Lattice constant a: calculated and measured

La3Sn (Pm-3m). Calculations give 4.945 Å with DFT (PBEsol), 5.044 Å with r2SCAN meta-GGA and 5.048 Å with DFT (PBE). Measurements give 5.125 Å (diffraction).

GdIr4B4 (P42/n). Calculations give 7.658 Å with PBE+U. Experiment gives 7.571 Å (NdCo4B4 type, X-ray diffraction).

Hf2Co21B6 (Fm-3m). Calculations give 10.54 Å with DFT (PBE). Measurements give 10.574 Å (Cr23C6 type (tau)).

V3AuN (Pm-3m). Calculations give 3.923 Å with DFT (PBEsol). Experiment gives 3.962 Å.

δ′-NbN. Calculations give 2.958 Å with DFT (PBEsol), 2.891 Å with DFT-LDA, 2.969 Å with r2SCAN meta-GGA and 2.982 Å with DFT (PBE). In the lab it is 2.968 Å (δ', anti-NiAs type, nominal formula, NbNx) and 2.967 Å (B8_1).

EuGa2 (P6/mmm). Calculations give 4.368 Å with DFT (PBEsol). Measurements give 4.345 Å (AlB2 type).

rock-salt RaSe. Calculations give 6.847 Å with r2SCAN meta-GGA. Experiment gives 6.8 Å.

SrFCl (P4/nmm). Calculations give 4.027 Å with DFT-LDA. Measurements give 4.11 Å (E0_1 type), 4.126 Å, 4.126 Å (PbFCl type) and 4.129 Å (PbFCl type).